DFT results

At the r2SCAN+rVV10 level, nickel incorporated on the silicon sublattice (Ni(Si)) in tetragonal Co₂BaSi₂ [I4/mmm] (sublattice concentration 1/10) (remark: doubtful: this method may have relaxed the cell to another structure than the given one) shows a substitution energy E_sub of 3.1 eV. According to r2SCAN+SOC, the (10-10) surface of La2Sc [R32] (5.3 Å film) has a WF of 3.0 eV. At the GGA-PBEsol level, a (010)-oriented surface of monoclinic Ti₅MgN₆ [C2/m] (8.9 Å thick film) shows a specific surface energy of 3.4 J m⁻². According to LDA, a (010)-oriented surface of orthorhombic ZnRu₆V₅ [Cmmm] (18.9 Å thick film) has a WF of 4.8 eV. At the HSE level, the (001) surface of EuPtGe [P213] (9.7 Å film) (remark: doubtful: the cells may differ in a second way, such as a distortion that only some of them made, so their differences needn't come from the stated change) shows a WF of 3.8 eV. At the r²SCAN level, monoclinic Co₂Rh₃Ir₃Zr₈ [Cm] shows a cell volume per atom of 18 Å^3/atom. According to HSE, selenium incorporated on the sulfur sublattice (Se(S)) (site 2 of 3) in wurtzite-stannite Cu₂MgSiS₄ (sublattice concentration 1/16) has a theoretical largest gap near E_F of 2.952 eV and a theoretical gap between the highest occupied and lowest unoccupied levels of 2.952 eV. When undoped Cu2MgSiS4 (Pmn21) is measured, the optical gap is 3.2 eV (at an unstated temperature, by diffuse reflectance). At the HSE level, a (101̄1)-oriented surface of trigonal PdPt₂Sr₆ [P3̄1m] (14.1 Å thick film) (remark: doubtful: it includes the strain energy of another functional's geometry) shows a specific surface energy of 0.5 J m⁻². At the LDA level, a neutral indium vacancy (V(In)) (site 2 of 2) in rhombohedral In₂YKCl₆ [R3] (relative to the pure elements, supercell of 30 atoms) (remark: doubtful: it includes the strain energy of another functional's geometry) shows a defect formation enthalpy ΔH_f of 1.2 eV. According to r²SCAN, Au2CuAgGe8P8 [P2] has a D(E) averaged from about 0.4 eV below to about 0.4 eV above E_F of 0.306 states/eV per atom. At the GGA-PBEsol level, tetragonal CuNi₂Hf [I4/mmm] shows a bulk modulus B_0 of 185 GPa. At the PET-OMat-S (machine-learned potential) level, monoclinic TiZr₂Co₂Ge₄ [Cm] shows a VRH shear modulus G of 59.51 GPa, an isotropic Young's modulus in the Voigt–Reuss–Hill (VRH) scheme of 155.9 GPa, a highest phonon frequency at q = 0 for the cell used in the calculation of 318.7 cm⁻¹, an energy relative to the composition-weighted average of Co₂Ti₃Ge₄ and Co₂Zr₃Ge₄ in their C2/m forms of -5.675 meV atom⁻¹, an isotropic Poisson ratio (VRH) of 0.310 and a speed of sound (longitudinal, polycrystalline) of 5.412 km s⁻¹. According to r2SCAN+rVV10, the (100) surface of MgScZr [P4/nmm] (8.0 Å film) has a WF of 3.3 eV. At the PBEsol+DMFT level, tetragonal Fe2B [I4/mcm] shows a largest persistent d-electron local moment in the paramagnet of 1.064 Bohr magnetons, a highest instantaneous on-site magnetic moment of the d electrons of 2.023 Bohr magnetons and a mass enhancement m*/m of 2.447. According to r2SCAN+SOC, rhombohedral Sc₂SbTe [R3̄m] has a D(E) averaged from about 0.2 eV below to about 0.2 eV above E_F of 0.526 states/eV per atom and an average v_F of 4.791 10⁵ m/s. At the LDA level, Y2IrNi3As4 [P-4m2] shows a D(E) averaged from about 0.4 eV below to about 0.4 eV above E_F of 0.497 states/eV per atom.